DFT results

Formula	Space group	System	Theory	Result	expt.
ScAgMo2O8	P-3m1	-	DFT-HSE06	calculated smallest direct gap 4.816 eV	-
Y2Se3	P-3m1	-	DFT-HSE06	calculated smallest direct gap 2.317 eV; hole mass (harmonic mean over directions) 0.288 m_e; median energy of the optical transitions 5.202 eV	-
Pb5SnSe6	P-3m1	ε_[0001] = +3%, uniaxial	N12-SX	calculated smallest direct gap 0.690 eV	-
InAl3STe5	Cm	-	DFT-HSE06	calculated smallest direct gap 1.522 eV; hole mass (harmonic mean over directions) 0.599 m_e	-
Rb2MgIBr3	Immm	at 6 GPa	DFT-PBEsol	calculated smallest direct gap 4.193 eV	-
CsNa2VO4	I-42m	-	optB88-vdW	calculated smallest direct gap 3.621 eV	-
S	P2_1/c	-3.6% strain along the [001] axis, no transverse cell relaxation	HSE06+D3	calculated smallest direct gap 3.564 eV; energy relative to the unstrained cell 1.314 meV/atom; uniaxial stress, positive in tension -0.357 GPa	-
Lu2Si2O7	C2/m	at 4.5 GPa	WC	calculated smallest direct gap 4.742 eV	Lu2Si2O7 (C2/m) at ambient pressure: optical gap 7.15 eV (10 K, exciton peak in synchrotron VUV luminescence excitation)